Zr3Co3Ga2Si (Amm2) | DFT-PBE | shear modulus μ 65 GPa | Young's modulus of elasticity 172 GPa
tetragonal lithium borofluoride (LiBF4) (I-4, #82) | PBE0 | computed smallest valence-to-conduction band separation at the same k-point 11.03 eV | calculated density 1.62 g/cm^3 | E_compound − E_competing phases -93 meV/atom [experiment: LiBF4 (orthorhombic): density = 1.967 g/cm³]
hexagonal La3Pt5Si (P-62m, #189) | DFT-r2SCAN | calculated density 11.66 g/cm^3 | E_compound − E_competing phases 39 meV/atom | energy of cohesion 6.17 eV per atom | density of states at the Fermi energy 0.69 per eV per atom
hexagonal K3Cu2AuTe3 (P63/mmc, #194) | DFT-PBE | magnetization M 0.00 Bohr magnetons per atom
tetragonal Mn(BF4)F (I-4, #82) | r²SCAN+U+rVV10 | calculated density 3.26 g/cm^3
tetragonal Pd4Bi (I4/m, #87) | DFT-PBE | calculated density 12.23 g/cm^3 | E_compound − E_competing phases -2 meV/atom | energy of cohesion 3.69 eV per atom | density of states at the Fermi energy 0.47 per eV per atom
CsH2PO4 (Fdd2) | DFT-r2SCAN | mean atomic volume 14.8 Å^3/atom [experiment: CsH2PO4 (P21/m): volume = 14.67 Å³/atom (diffraction)]
orthorhombic Sr5Cu2F12 (C222, #21) | r²SCAN+rVV10 | computed bandgap energy 1.18 eV